Benchmark for C6H18FeHgN4S5Sb2 (P-1)

Volume: calculated: r²SCAN+rVV10 11.6 Å³/atom | measured: 11.86 Å³/atom (296 K, diffraction)